Task: estimate the HSE06 result for tetragonal rutile SnO2 (uniaxial [001] strain of -2%).
Answer: calculated Eg 3.05 eV
Measurements on unstrained SnO2 (rutile, P42/mnm) find a band gap of 3.5 eV.

Task: estimate the r2SCAN result for LiCsH2 (R3m) (remark: doubtful).
Answer: hole effective mass mh* harmonically averaged over directions 0.959 m₀

Q: What does PBEsol give for GaIn2P3 (P3m1)?
A: The average volume per atom is 23.6 Å^3/atom.

Q: What does r2SCAN+D3(BJ) give for Zr3S2Se4 (R3) (uniaxial [0001] strain of +2%) (remark: without LO-TO splitting)?
A: The maximum zone-center phonon frequency (no LO-TO splitting) is 307 cm⁻¹.

Q: What does HSE06 give for RuZrLiSb (F-43m)?
A: The conduction-band effective mass is 0.51 m₀.

Q: What does PBEsol give for PtS (P4_2/mmc) (remark: without LO-TO splitting)?
A: The maximum zone-center phonon frequency (no LO-TO splitting) is 474 cm⁻¹.

Task: estimate the PBEsol+DMFT result for CrP (I4_1md).
Answer: maximum long-time d-shell magnetic moment in the paramagnetic phase 0.329 μ_B, largest instantaneous d-electron local moment 1.883 μ_B and ratio of the quasiparticle effective mass to the band mass 1.342

Q: What does r2SCAN give for In3GaNAs3 (Amm2)?
A: The enthalpy of formation is -0.08 eV per atom.

Task: estimate the PBEsol result for CuPdZr2 (P4/mmm).
Answer: Debye temperature from elastic constants 233.1 K

Q: What does PET-OMat-S (machine-learned potential) give for TlIrNbLi (F-43m)?
A: The bulk modulus B0 is 150 GPa.

Task: estimate the optB86b-vdW result for half-Heusler NiLuSb (F-43m).
Answer: calculated Eg 0.18 eV

Q: What does r2SCAN give for In2Te (Cmcm)?
A: The near-Fermi-level density of states (DOS, window half-width ≈ 0.2 eV) is 0.352 states/eV per atom.

Task: estimate the HSE06 result for CdBa2SbO6 (Fm-3m).
Answer: calculated Eg 0.00 eV

Q: What does PBEsol give for TiSi2C3 (P63mc)?
A: The conduction-band effective mass is 1.26 m₀.

Task: estimate the r2SCAN result for WCs2O2S2 (C2/c) (remark: doubtful).
Answer: hole effective mass mh* harmonically averaged over directions 2.600 m₀

Q: What does SevenNet-l3i5 (machine-learned potential) give for Na3Cs3H4F2 (Amm2)?
A: The average volume per atom is 23.2 Å^3/atom.

Task: estimate the revTPSS result for AuSc2LiO2Te2 (P-4m2).
Answer: near-Fermi-level density of states (DOS, window half-width ≈ 0.2 eV) 0.083 states/eV per atom

Q: What does PBEsol give for PbZrCaSrO6 (R3) (uniaxial [1-100] strain of -1.6%)?
A: The E_strain is 1.949 meV per atom and the uniaxial stress σ (positive in tension) is -2.793 GPa.

Q: What does PET-OMAD-S (machine-learned potential) give for cubic CaF2 (uniaxial [111] strain of -2.25%)?
A: The average volume per atom is 13.2 Å^3/atom.
In experiments on unstrained CaF2 (Fm-3m), the volume is 13.58 Å³/atom (diffraction).

Q: What does LDA give for InGa3AsSb3 (R3m) (-3% biaxial strain in the (0001) plane)?
A: The calculated Eg is 0.00 eV.

Q: What does BEEF-vdW give for HgSn2Pb2Se5 (Cm)?
A: The enthalpy of formation is -0.43 eV per atom.

Q: What does BEEF-vdW give for Ga4Ba2Te5Se3 (Pm)?
A: The conduction-band effective mass is 0.32 m₀.

Task: estimate the PBEsol result for Mg2Y3In (P-3m1).
Answer: lowest zone-center optical phonon frequency (negative if imaginary) 74.68 cm⁻¹, phonon resistivity ρph perpendicular to c at T = 300 K 55.30 μΩ-cm, c-axis resistivity due to electron-phonon scattering at 300 K 59.14 μΩ-cm, EPC constant λ 0.306 and electronic mean free path at T = 300 K 3.804 nm

Q: What does r2SCAN give for BaLu2O4 (Fd-3m)?
A: The lowest zone-center optical phonon frequency (negative if imaginary) is 85.36 cm⁻¹, the mean electronic dielectric constant ε∞ is 3.778, the n_avg (long-wavelength limit, mean over directions) is 1.944 and the birefringence (ne − no) is 0.000.